Calculated properties

| compound | space group | system | method | remark | result | measured |
|---|---|---|---|---|---|---|
| AuIn2Ni2 | P4/mbm | - | GGA-PBEsol | - | density of states within about 0.2 eV of the Fermi level 0.515 states/eV per atom | - |
| CeGe3Ir | I4mm | - | HISS | - | density of states within about 0.2 eV of the Fermi level 0.209 states/eV per atom; spin polarisation near the Fermi level -3.60 %; largest spin moment on one atom 0.993 μB | ordered moment = 0.62 μB (for Ce, 1.5 K, powder neutron diffraction) |
| AgBiCl6Cs (100) | C2 | 10.7 Å thick film | r2SCAN+rVV10 | doubtful: the average over energy may be far from the value at the Fermi level itself, and can even change the other way | density of states within about 0.2 eV of the Fermi level 0.436 states/eV per atom | - |
| As2BaSc2 (101) | I4/mmm | 12.5 Å thick film | GGA-PBEsol | - | density of states within about 0.2 eV of the Fermi level 1.139 states/eV per atom | - |
| UCuSb2 | P4/nmm | - | rVV10 | - | density of states within about 0.2 eV of the Fermi level 1.299 states/eV per atom; spin polarisation near the Fermi level 78.18 %; largest spin moment on one atom 2.144 μB | - |
| Ag5In2Sn2 (010) | P-1 | 5.1 Å thick film | GGA-PBEsol | doubtful | density of states within about 0.2 eV of the Fermi level 0.360 states/eV per atom | - |
| RhPd8 | I4/mmm | (110) surface, 11.6 Å film | r²SCAN | - | density of states within about 0.2 eV of the Fermi level 2.083 states/eV per atom | - |
| BMg (11-20) | R-3m | 7.8 Å thick film | HISS | - | density of states within about 0.2 eV of the Fermi level 0.233 states/eV per atom | - |